DFT results

Q: What does PET-OMat-S (machine-learned potential) give for Zr$_2$IrPt$_3$Si$_4$ (P$\bar{4}$m2)?
A: The lowest optical phonon at the zone centre (negative if imaginary) is 62.38 cm⁻¹.

Task: estimate the SevenNet-l3i5 (machine-learned potential) result for Fe$_5$IrSi$_2$ (P$\bar{4}$m2).
Answer: lowest optical phonon at the zone centre (negative if imaginary) 79.38 cm⁻¹

Task: estimate the DFT (r2SCAN) result for BaGe$_4$O$_9$ (P321) ((11$\bar{2}$0) in-plane biaxial strain of +0.8%).
Answer: lowest optical phonon at the zone centre (negative if imaginary) 50.43 cm⁻¹, mean electronic relative permittivity 3.236 and long-wavelength refractive index (mean over directions) 1.799
In experiments on unstrained BaGe4O9 (P321), the refractive index is 1.783 (at 589 nm, along c, polarizing microscope).

Task: estimate the MACE-MPA-0 (machine-learned potential) result for Ba$_2$SnO$_4$ (Fddd).
Answer: lowest optical phonon at the zone centre (negative if imaginary) 49.49 cm⁻¹

Q: What does MACE-MPA-0 (machine-learned potential) give for V$_7$Cu (I4/mmm)?
A: The lowest optical phonon at the zone centre (negative if imaginary) is 120.7 cm⁻¹.

Q: What does SevenNet-0 (machine-learned potential) give for TaNiGe (Imm2)?
A: The lowest optical phonon at the zone centre (negative if imaginary) is 54.22 cm⁻¹.

Task: estimate the SevenNet-0 (machine-learned potential) result for Ba$_3$ScPt$_4$ (P4/mmm).
Answer: lowest optical phonon at the zone centre (negative if imaginary) 16.06 cm⁻¹

Task: estimate the MACE-MPA-0 (machine-learned potential) result for Pd$_7$Sn (Fm$\bar{3}$m).
Answer: lowest optical phonon at the zone centre (negative if imaginary) 65.58 cm⁻¹

Task: estimate the SevenNet-0 (machine-learned potential) result for LuCr$_4$Cu$_3$O$_{12}$ (Im$\bar{3}$).
Answer: lowest optical phonon at the zone centre (negative if imaginary) 32.09 cm⁻¹

Task: estimate the vdW-DF-cx result for Ta$_3$Ni (Pm$\bar{3}$n).
Answer: lowest optical phonon at the zone centre (negative if imaginary) 92.81 cm⁻¹

Q: What does PET-OMat-S (machine-learned potential) give for MgW$_5$Se$_8$ (F$\bar{4}$3m)?
A: The lowest optical phonon at the zone centre (negative if imaginary) is 62.81 cm⁻¹.

Q: What does SevenNet-0 (machine-learned potential) give for Sc$_4$N$_2$Se$_3$ (C2/m)?
A: The lowest optical phonon at the zone centre (negative if imaginary) is 81.19 cm⁻¹.